Simulation summary

When hexagonal close-packed ruthenium (at 9 gigapascals) is calculated with DFT (PBEsol), the lattice constant a is 2.667 Å, the lattice constant c is 4.219 Å, the density is 12.92 g/cm³, the mean distance to the nearest neighbour is 2.612 Å, the shortest distance from Ru to its first shell of neighbours is 2.612 Å and the longest distance from Ru to its first shell of neighbours is 2.667 Å. Experiment gives Ru (P63/mmc) at ambient pressure a = 2.706, c = 4.28 Å (powder, 293 K, X-ray diffraction). Experiment gives Ru (hexagonal, P63/mmc) at ambient pressure a density of 12.41 g/cm³ (293 K).
We ran DFT (PBEsol) on Al₄AsSb₃ (space group P4̄m2) and found that its lattice constant a is 4.282 Å, its lattice constant c is 12.06 Å, its density is 4.116 g/cm³ and its mean distance to the nearest neighbour is 2.603 Å.
We ran DFT (PBEsol) on MgZnO2 (space group P-6m2) and found that its lattice constant a is 3.475 Å, its lattice constant c is 4.281 Å, its density is 4.513 g/cm³, its mean distance to the nearest neighbour is 2.006 Å, its shortest distance from O to its first shell of neighbours is 2.006 Å and its longest distance from O to its first shell of neighbours is 2.141 Å.
We ran DFT (PBEsol) on Ga₃PSb₂ (space group Imm2) and found that its lattice constant a is 4.165 Å, its lattice constant b is 12.47 Å, its lattice constant c is 5.869 Å, its density is 5.269 g/cm³ and its mean distance to the nearest neighbour is 2.455 Å.
When body-centered cubic niobium is calculated with DFT (PBEsol), the lattice constant a is 3.271 Å, the density is 8.820 g/cm³, the mean distance to the nearest neighbour is 2.832 Å, the shortest distance from Nb to its first shell of neighbours is 2.832 Å and the longest distance from Nb to its first shell of neighbours is 2.832 Å. In experiments on it, a = 3.3 Å (293 K, X-ray diffraction) and the density is 8.57 g/cm³ (at STP).
We ran DFT (PBEsol) on YScAlN₃ (space group P3m1) ((0001)-plane biaxial strain: -3%) and found that its lattice constant a is 3.084 Å, its lattice constant c is 7.806 Å, its density is 5.238 g/cm³, its mean distance to the nearest neighbour is 2.172 Å, its shortest distance from N to its first shell of neighbours is 2.098 Å and its longest distance from N to its first shell of neighbours is 2.316 Å.
We ran DFT (PBEsol) on Nowotny–Juza lithium zinc nitride and found that its lattice constant a is 4.847 Å, its density is 5.036 g/cm³, its mean distance to the nearest neighbour is 2.099 Å, its shortest distance from Li to its first shell of neighbours is 2.099 Å and its longest distance from Li to its first shell of neighbours is 2.099 Å. As measured, it has a = 4.877 Å (C1_b, ordered) and a density of 4.61 g/cm³ (antifluorite type).
We ran DFT (PBEsol) on zinc-blende CdS (space group F-43m) (+1% biaxial strain in the (111) plane) and found that its lattice constant a is 5.856 Å, its density is 4.780 g/cm³, its mean distance to the nearest neighbour is 2.532 Å, its shortest distance from Cd to its first shell of neighbours is 2.532 Å, its longest distance from Cd to its first shell of neighbours is 2.537 Å and its strain normal to the (111) plane is -0.914 %. In the lab, unstrained CdS (cubic, F-43m) shows a density of 4.82 g/cm³. In the lab, unstrained CdS (zincblende, F-43m) shows a = 5.82 Å (300 K).
When zinc-blende InP (space group F-43m) (at 2 GPa) is calculated with DFT (PBEsol), the lattice constant a is 5.819 Å, the density is 4.914 g/cm³, the mean distance to the nearest neighbour is 2.520 Å, the shortest distance from P to its first shell of neighbours is 2.520 Å, the longest distance from P to its first shell of neighbours is 2.520 Å and the change in volume is -2.757 %. In experiments on InP (F-43m) at ambient pressure, the density is 4.81 g/cm³. In experiments on InP (cubic, F-43m) at ambient pressure, a = 5.869 Å.
When cubic rhenium trioxide (at 20 gigapascals) is calculated with DFT (PBEsol), the lattice constant a is 3.684 Å, the density is 7.778 g/cm³, the mean distance to the nearest neighbour is 1.842 Å, the shortest distance from Re to its first shell of neighbours is 1.842 Å, the longest distance from Re to its first shell of neighbours is 1.842 Å and the change in volume is -6.443 %. Experimentally, ReO3 (ReO3 type, Pm-3m) at ambient pressure has a = 3.751 Å. Experimentally, ReO3 (cubic, Pm-3m) at ambient pressure has a density of 7.424 g/cm³ (293 K, X-ray density).
When BN (space group P-6m2) is calculated with rev-vdW-DF2, the lattice constant a is 2.512 Å, the lattice constant c is 6.522 Å, the density is 2.312 g/cm³ and the mean distance to the nearest neighbour is 1.450 Å. Experimentally, BN (P-6m2) has a = 2.504, c = 6.661 Å (α, hexagonal). Experimentally, BN (cubic (β), F-43m) has a density of 3480 kg/m³, or 3.48 g/cm³.
When alpha-beryllium oxide is calculated with DFT (PBEsol), the lattice constant a is 2.695 Å, the lattice constant c is 4.376 Å, the density is 3.018 g/cm³, the mean distance to the nearest neighbour is 1.645 Å, the shortest distance from Be to its first shell of neighbours is 1.645 Å and the longest distance from Be to its first shell of neighbours is 1.653 Å. As measured, it has a = 2.7, c = 4.39 Å (hexagonal) and a density of 3.01 g/cm³ (wurtzite, X-ray density).
We ran DFT (PBEsol) on NaZnSb (space group P4/nmm) (+2% biaxial strain in the (001) plane) and found that its lattice constant a is 4.482 Å, its lattice constant c is 7.287 Å, its density is 4.767 g/cm³, its mean distance to the nearest neighbour is 2.908 Å, its shortest distance from Zn to its first shell of neighbours is 2.761 Å and its longest distance from Zn to its first shell of neighbours is 2.761 Å. In experiments on unstrained NaZnSb (P4/nmm), a = 4.442 Å.
When C (space group R-3m) (-2.4% biaxial strain in the (0001) plane) is calculated with rev-vdW-DF2, the lattice constant a is 2.406 Å, the lattice constant c is 20.11 Å, the density is 2.374 g/cm³, the mean distance to the nearest neighbour is 1.389 Å, the shortest distance from C to its first shell of neighbours is 1.389 Å and the longest distance from C to its first shell of neighbours is 1.389 Å. When unstrained C (phase not stated) is measured, the density is 3.5 g/cm³ (293 K, higher of two allotrope values).
We ran DFT (PBEsol) on hexagonal LiO (space group P63/mmc) and found that its lattice constant a is 3.123 Å, its lattice constant c is 7.571 Å, its density is 2.382 g/cm³, its mean distance to the nearest neighbour is 1.787 Å, its shortest distance from Li to its first shell of neighbours is 1.959 Å and its longest distance from Li to its first shell of neighbours is 2.127 Å. Experiment gives it a = 3.142, c = 7.65 Å (experimental geometry quoted from Föppl) and a density of 2.31 g/cm³ (hexagonal, 298 K).
We ran DFT (PBEsol) on GeSiC₂ (space group P4̄m2) (uniaxial strain ∥ [001]: -1%) and found that its lattice constant a is 3.164 Å, its lattice constant c is 4.408 Å, its density is 4.695 g/cm³, its mean distance to the nearest neighbour is 1.911 Å, its shortest distance from C to its first shell of neighbours is 1.894 Å and its longest distance from C to its first shell of neighbours is 1.963 Å.